{"compound": "rhombohedral intermetallic PdIr", "space_group": "R-3m", "method": "PW91", "DOS within ~0.2 eV of E_F [states/eV per atom]": 1.208, "Fermi velocity averaged over the Fermi surface [10⁵ m/s]": 4.117}
{"compound": "cubic intermetallic Ni3Pd", "space_group": "Fm-3m", "method": "r2SCAN meta-GGA", "cell volume per atom [Å^3/atom]": 11.8}
{"compound": "orthorhombic Al3PAs2", "space_group": "C222", "method": "DFT-LDA", "hole effective mass m_h* harmonically averaged over directions [mₑ]": 0.251}
{"compound": "orthorhombic In4N3As", "space_group": "Amm2", "system": "-1% biaxial strain parallel to (010)", "method": "DFT (PBE)", "lattice constant a [Å]": 3.672, "cell parameter along the b axis [Å]": 7.687, "unit-cell parameter c [Å]": 10.69, "crystal density [g/cm3]": 6.341, "average nearest-neighbour interatomic distance [Å]": 2.252, "shortest As–neighbor distance in the first coordination shell [Å]": 2.528}
{"compound": "hexagonal NaHgSb (sodium mercury antimonide)", "space_group": "P63/mmc", "method": "DFT (PBE)", "elastic constant C44 [GPa]": 4.02, "VRH Poisson's ratio": 0.337, "aggregate compressional wave velocity V_P [km s⁻¹]": 2.330, "S-wave velocity of the polycrystalline material [km s⁻¹]": 1.156, "Debye temperature from elastic constants [K]": 123.7}
{"compound": "tetragonal intermetallic CoCuAl2", "space_group": "P4/mmm", "method": "BLYP", "remark": "doubtful: it includes the strain energy of another functional's geometry", "ΔH_f [eV per atom]": -0.39}
{"compound": "trigonal InAlP2 (indium aluminum phosphide)", "space_group": "P3m1", "method": "GW (G₀W₀@PBE)", "calculated lowest direct bandgap [eV]": 2.356, "experiment": "In0.5Al0.5P (zincblende random alloy, F-43m): smallest direct gap 2.6 eV (film, low-temperature optical absorption)"}
{"compound": "tetragonal intermetallic MnNi6Al", "space_group": "P4/mmm", "method": "DFT (PBE)", "lattice constant a [Å]": 3.578, "unit-cell parameter c [Å]": 7.091, "crystal density [g/cm3]": 7.939, "average nearest-neighbour interatomic distance [Å]": 2.518}